Simulation summary

Q: What does HSE06 give for CaCO3 (Pnma)?
A: The calculated VBM–CBM gap is 6.52 eV.

Q: What does r2SCAN+DMFT at 600 K with a fixed double counting give for NiMoN2 (P63/mmc) (double counting: fixed, bands: r2scan, kelvin: 600)?
A: The smaller of the magnetic-ion shares of the valence and conduction band edge states in DMFT, taken as 0 when no gap exists or a wide band sets it is 0.00 %.

Experimentally, ThC (Fm-3m) has a volume of 24.46 Å³/atom (diffraction).
Task: estimate the r2SCAN result for ThC (#63).
Answer: average volume per atom 19.6 A^3/atom

Task: estimate the diffusion Monte Carlo on cohesion (with LDA's fixed nodes, against r2SCAN) result for Mg3B6C8 (#20).
Answer: diffusion Monte Carlo correction to the cohesive energy -0.08 eV/atom

Task: estimate the r2SCAN+rVV10 result for NiCu2GeP4 (#14).
Answer: density 5.40 g/cm^3, signed distance to the hull of all other phases (positive above) 80 meV per atom, crystal binding energy relative to isolated atoms 4.09 eV/atom and density of states at the Fermi level 0.27 per eV per atom

Task: estimate the r2SCAN+rVV10 result for LaHfO2(AsO4) (#14).
Answer: average volume per atom 13.2 A^3/atom

Q: What does PBEsol give for Pt2Al3Si (#224)?
A: The density is 8.32 g/cm^3, the signed distance to the hull of all other phases (positive above) is -3 meV per atom and the density of states at the Fermi level is 0.32 per eV per atom.

Task: estimate the r2SCAN result for Co5Si3 (#65).
Answer: maximum magnetic moment on an individual atom 1.20 Bohr magnetons, saturation magnetization 0.00 T, absolute spin polarisation at the Fermi level 0.00 % and FM stabilisation energy against the most favourable competing order -16.4 meV per magnetic atom

Task: estimate the r2SCAN result for CaMnNbN3 (#9).
Answer: formation enthalpy -1.11 eV/atom

Task: estimate the r2SCAN+DMFT at 600 K result for Ba3Nb16O23 (Cmmm).
Answer: smaller of the magnetic-ion shares of the valence and conduction band edge states in DMFT, taken as 0 when no gap exists or a wide band sets it 0.00 %

Task: estimate the r2SCAN+rVV10 result for CaMg3Te4 (#123).
Answer: bulk elastic modulus 48 GPa

Q: What does r2SCAN give for Na2W4O13 (#2)?
A: The average volume per atom is 13.3 A^3/atom.

Q: What does r2SCAN give for Au2AgGa (#59)?
A: The average volume per atom is 17.2 A^3/atom.

Task: estimate the r2SCAN result for CuIn3Si2 (#26) (ISPIN = 1).
Answer: average volume per atom 22.1 A^3/atom

Task: estimate the HSE06 result for Mg4CoFe10O20 (I41/a).
Answer: calculated VBM–CBM gap 2.68 eV

Task: estimate the r2SCAN result for Ca4SiO2 (#129).
Answer: formation enthalpy -2.01 eV/atom